Calculated properties

Calculations on ordered Ta0.5Nb0.5N (Pmm2) (Pmm2 order with 33% unlike pairs) with DFT (PBE) yield a volume of 10.9 Å³ per atom.

Calculations on WTi2ReS8 (Pmm2) with rev-vdW-DF2 yield a volume of 18.3 Å³ per atom.

Calculations on β-Si3N4 (P63/m) (-1.6% biaxial strain in the (0001) plane) with MACE-MPA-0 (machine-learned potential) yield a volume of 10.3 Å³ per atom. Experiment gives unstrained Si3N4 (P63/m) a volume of 10.39 Å³/atom (200 K, diffraction).

Calculations on IrS2 (iridium(IV) sulfide) (P-3m1) with DFT-LDA yield a volume of 16.2 Å³ per atom. As measured, IrS2 (Pnma) has a volume of 16.54 Å³/atom (diffraction).

With SevenNet-0 (machine-learned potential), we obtain for Ag2Te (I4/mmm) a volume of 25.8 Å³ per atom. As measured, Ag2Te (P21/c) has a volume of 22.56 Å³/atom (297 K, diffraction).

Calculations on CO2 (P6222) with DFT (PBE) yield a volume of 8.3 Å³ per atom. In the lab, CO2 (Pa-3) shows a volume of 14.82 Å³/atom (150 K, diffraction).

With DFT (PBE), we obtain for TiSi3O8 (C2/m) a volume of 8.8 Å³ per atom.

With DFT (PBEsol), we obtain for Ba2ZrTiO6 (P4/mmm) (at 8 GPa) a volume of 13.1 Å³ per atom.

Calculations on NiAs-type rhodium monotelluride with MACE-MPA-0 (machine-learned potential) yield a volume of 20.6 Å³ per atom. Experiment gives it a volume of 19.51 Å³/atom (diffraction).

With WC, we obtain for SnSi2CGe2 (P3m1) (-3% uniaxial strain along [0001]) a volume of 19.4 Å³ per atom.

Calculations on FeB-type titanium monosilicide (Pnma) (+1.5% uniaxial strain along [010]) with r2SCAN meta-GGA yield a volume of 14.8 Å³ per atom.

Calculations on IrCo3 (Cmc21) (-0.8% biaxial strain in the (001) plane) with PET-OMat-S (machine-learned potential) yield a volume of 11.8 Å³ per atom.